We ran r²SCAN on La6TiGe2S14 (P3) and found that its magnetization M is 0.00 μB/atom.
When V_{Mo} in 3R-MoSeS (R3m, no. 160) (in the growth regime where the defect forms most readily) is calculated with r2SCAN+rVV10 with HSE06 band edges (remark: further charges may be stable), the formation energy at the VBM for charge state -4 is 8.02 eV.
When a (0001)-oriented Zr5Ge3 surface (P63/mcm, no. 193) (terminated by half a plane of Zr, with Zr3Ge3 beneath) is calculated with r²SCAN, the specific surface energy is 1.78 J m-2.
When a (110)-oriented orthorhombic LaInO3 surface (terminated by O (out of LaO), with half a plane of O, La (out of LaO) and O beneath, from the bulk band edges) is calculated with HSE06, the IP is 6.80 eV.
We ran r²SCAN on Fe at infinite dilution in Sr2RhO4 (I4/mmm, no. 139) (remark: it replaces Rh) and found that its enthalpy of dissolution per solute atom at saturation is -0.07 eV, its solute relaxation volume is -1.7 Å³ per solute atom and its μ_solute is 3.6 Bohr magnetons.
When the (100) surface of Co3Ga (Fm-3m) (ending in half a plane of Co over CoGa) is calculated with r²SCAN, the magnetization integrated within the sphere around each topmost Co atom is 1.96 Bohr magnetons.
When scheelite-type LuVO4 (I41/a) is calculated with r²SCAN, the volume is 11.3 A^3/atom. As measured, LuVO4 (I41/amd) has a volume of 12.80 Å³/atom (298 K, diffraction).
We ran r2SCAN+U on a (110)-oriented RbFeP2O7 surface (P21/c, no. 14) (O-terminated, with half a plane of Rb2O2 and Rb beneath, from the bulk band edges) and found that its IP is 6.94 eV.
We ran HSE06 on a (221)-oriented LaMgB3O7 surface (Cmme, no. 67) (terminated by half a plane of O, with B beneath, from the bulk band edges) and found that its E_vac − E_CBM is 1.97 eV.
When the Sn_{Hf}–C_{O} complex in baddeleyite-type HfO2 is calculated with r²SCAN (remark: the host may rearrange around C_O–Sn_Hf(+6); C_O–Sn_Hf(+6) may not be converged; the host may rearrange around C_O(+6); C_O(+6) may not be converged), the pair binding energy ((C_{O}-Sn_{Hf}) (q = +6) formed from C_{O} (q = +6) + Sn_{Hf} (q = 0), energy released on pairing) is -0.54 eV.
We ran HSE06 on Te vacancy in CaYCuTeSe2 (Cmcm) (remark: further charges may be stable) and found that its (2+/0) defect level above the top of the valence band is 0.52 eV and its (2+/0) defect level below the bottom of the conduction band is 0.94 eV.
We ran r2SCAN+rVV10 on a (10-11)-oriented Hg5Te4S surface (R3m, no. 160) (terminated by half a plane of Hg, with Te, Hg and Te beneath and, on the other side, terminated by half a plane of Hg, with Te, Hg and S beneath) and found that its averaged surface energy E_surf is 0.32 J m-2 and its azimuthally averaged mean surface stress (tensile > 0) is 0.1 N/m.
When Cd_{Se} in CdBe2Se3 (Fdd2, no. 43) (site multiplicity 16, Wyckoff letter b, coordinates 0.03, 0.42, 0.62) is calculated with HSE06, the (2+/+) defect level above the top of the valence band is 1.74 eV, the (2+/+) defect level below the bottom of the conduction band is 1.60 eV, the (+/0) defect level above the top of the valence band is 1.99 eV, the (+/0) defect level below the bottom of the conduction band is 1.35 eV, the (0/-) defect level above the top of the valence band is 2.69 eV and the (0/-) defect level below the bottom of the conduction band is 0.65 eV.
We ran r²SCAN on a (101)-oriented Sc4GeTe3 surface (I4/mmm, no. 139) (terminated by half a plane of ScTe, with Te beneath) and found that its specific surface energy is 0.62 J m-2.
When a (0001)-oriented NbAu2 surface (P6/mmm, no. 191) (Nb-terminated, with 2 Au beneath) is calculated with r²SCAN, the vacuum work function is 3.77 eV.
When N_{S} in LaAg3P2S8 (C2/c, no. 15) (frac. coords [0.14, 0.25, 0.31], Wyckoff symbol 8f) is calculated with r2SCAN with HSE06 band edges, the unpaired electron number in the q = 0 state is 1 and the unpaired electron number in the q = -1 state is 0.00.
When Ba3Ga4O9 (P-1, no. 2) is calculated with r²SCAN, the energy above the ground-state hull is 0.0 meV per atom, the E_coh is 5.22 eV/atom and the ρ_calc is 5.17 g/cm3.
We ran r2SCAN with HSE06 band edges on Al_{Mg} in Mg3MoN4 (Pmn21, no. 31) (site multiplicity 4, Wyckoff letter b, coordinates 0.25, 0.33, 0.5) (remark: further charges may be stable) and found that its unpaired electron number in the q = +1 state is 0.00 and its unpaired electron number in the q = 0 state is 1.
We ran r²SCAN on V_{Cu} (q = 0) in CaCu2O4 (I41/a, no. 88) (in the copper-rich limit) and found that its unrelaxed formation energy E_f is 6.00 eV and its total magnetic moment change ΔM is 1 Bohr magnetons.
We ran r²SCAN on Bi2TeO6 (Cmce, no. 64) and found that its shortest Te–O bond length is 1.87 Å and its shortest Bi–O bond length is 2.24 Å.
When a (001)-oriented Ba3Ti2S7 surface (I4/mmm, no. 139) (S-terminated, with Ba beneath) is calculated with r²SCAN, the directionally averaged tensile surface stress is 0.5 N/m.
When N_{S} in GeS2 (P42/nmc, no. 137) is calculated with r2SCAN+rVV10 with HSE06 band edges, the unpaired electron number in the q = +1 state is 0.00, the unpaired electron number in the q = 0 state is 1 and the unpaired electron number in the q = -1 state is 0.00.
We ran r2SCAN with HSE06 band edges on Ga on In's site in hexagonal InGaO3 (P63/mmc) (in the growth that favours it most) and found that its formation energy at the VBM for charge state 0 is 0.34 eV.
We ran r2SCAN with HSE06 band edges on interstitial H in InNbO4 (C2/m) (remark: further charges may be stable) and found that its (+/0) defect level above the top of the valence band is 4.08 eV, its (+/0) defect level below the bottom of the conduction band is 0.97 eV, its (0/-) defect level above the top of the valence band is 4.26 eV and its (0/-) defect level below the bottom of the conduction band is 0.80 eV.
When a (100)-oriented Sr2LaTa3O11 surface (Immm, no. 71) (Sr2LaTa3O11-terminated, with Sr2LaTa3O11 beneath, from the bulk band edges) is calculated with r²SCAN, the IP is 5.48 eV.
We ran r2SCAN+rVV10 with HSE06 band edges on Cl_{S} in Rb2Pt3S4 (Fmmm, no. 69) and found that its emission bandwidth at room temperature for hole capture by a center of charge 0 is 0.38 eV.
We ran r2SCAN with HSE06 band edges on interstitial H in AgAlO2 (Pna21) (in equilibrium with the phases into which the crystal would decompose) and found that its formation energy (EF = Eg/2) is 1.03 eV.
We ran r2SCAN+rVV10 on CaLaCu (I4mm, no. 107) and found that its volume magnetization μ0M is 0.065 T and its P(EF) is 2 %.
When Si_{Ga} in ZnGa2GeN4 (I-42m, no. 121) is calculated with HSE06, the (+/0) defect level above the top of the valence band is 2.96 eV and the (+/0) defect level below the bottom of the conduction band is 0.03 eV.
We ran r²SCAN on a (0001)-oriented IrSn4 surface (P3121, no. 152) (Sn-terminated, with Ir beneath) and found that its vacuum work function is 4.50 eV.
When a (100)-oriented MgIn8 surface (I4/mmm, no. 139) (terminated by 3 In, with MgIn2 beneath) is calculated with r²SCAN, the vacuum work function is 4.02 eV.
When In_{V} in wolframite-type InVO4 (P2/c, no. 13) is calculated with r2SCAN with HSE06 band edges (remark: further charges may be stable), the unpaired electron number in the q = -1 state is 1 and the unpaired electron number in the q = -2 state is 0.00.